Computed values

1. FeMn2CSi (P4/mmm): LDA magnetic moment per atom 0.37 μB/atom
2. GeSiO4 (Cmmm), +1% uniaxial strain along [100]: PBEsol frequency of the lowest Γ-point optical mode (negative values denote imaginary frequencies) 184.6 cm^-1, average ε∞ 3.895
3. AlIrRuTi (P4mm, No. 99), -1% uniaxial strain parallel to [110]: r²SCAN (remark: without LO-TO splitting) ω_max(Γ) 412 cm^-1
4. B1 HLi: PBEsol static εr 14.2 [measured: static permittivity 13.2 (298 K, 6Li isotope)]
5. Fe2GaInO6 (P-3m1, No. 164), alternating spin-up and spin-down (0001) planes: PBEsol magnetic moment per atom 0.00 μB/atom
6. Cu2O2Pb (C2/c, No. 15), biaxially strained by -0.75% in the (010) plane: PBE strain-induced change in total energy 0.509 meV atom⁻¹, direction-averaged in-plane stress σip (positive for tension) -0.592 GPa
7. Fe5Ni (P-3m1, No. 164): EAM (force field) bulk elastic modulus 118 GPa
8. Ru2Si3WZr3 (Amm2, No. 38), biaxially strained by -1.5% in the (001) plane: PBE average DOS within approximately ±0.2 eV of the Fermi level 0.371 states/eV per atom, strain-induced change in total energy 7.943 meV atom⁻¹, direction-averaged in-plane stress σip (positive for tension) -5.459 GPa
9. willemite-II N4Si3, +2.4% uniaxial strain parallel to [001]: GFN1-xTB (tight binding) strain-induced change in total energy 3.668 meV atom⁻¹, uniaxial stress σ (positive in tension) 4.789 GPa
10. BiSe2 (P63/mmc): vdW-DF-cx (remark: doubtful: it includes the strain energy of another functional's geometry) structural energy difference relative to the C2/m form 244.0 meV atom⁻¹
11. MnS (F-43m, No. 216), 2 GPa: MACE-MPA-0 (machine-learned potential) volume per atom 21.3 Å^3/atom [measured: MnS (F-43m) at ambient pressure: volume 21.95 Å³/atom (diffraction)]
12. Co4GaGe3 (R3, No. 146): MACE-MPA-0 (machine-learned potential) formation energy from the elements -0.23 eV per atom